r²SCAN+rVV10 gives trigonal VTaCTe2 [P3m1] a volume per atom of 18.6 Å^3/atom.
DFT (r2SCAN) gives tetragonal NaAgZnSnS4 [I-4] a volume per atom of 23.7 Å^3/atom.
DFT (LDA) predicts that monoclinic K3AsP2 [C2/c] (under uniaxial strain of +0.8% in the [100] direction) has a volume per atom of 30.0 Å^3/atom.
DFT (r2SCAN) gives tetragonal Y2AsP [P4/mmm] a volume per atom of 23.8 Å^3/atom.
r²SCAN+rVV10 gives orthorhombic TaCoSe5 [Cmcm] (under uniaxial strain of +1.5% in the [100] direction) a volume per atom of 20.9 Å^3/atom.
DFT-PBEsol predicts that orthorhombic MnPd2 [Cmcm] (remark: not the ground state) has a volume per atom of 14.4 Å^3/atom.
Experiment gives unstrained HfSiO4 (I41/amd) a volume of 10.73 Å³/atom (diffraction). AM05 gives zircon-type hafnium(IV) silicate (under uniaxial strain of -0.5% in the [001] direction) a volume per atom of 10.7 Å^3/atom.
r²SCAN+rVV10 gives trigonal TiSn2Pt2S10 [P3m1] a volume per atom of 20.6 Å^3/atom.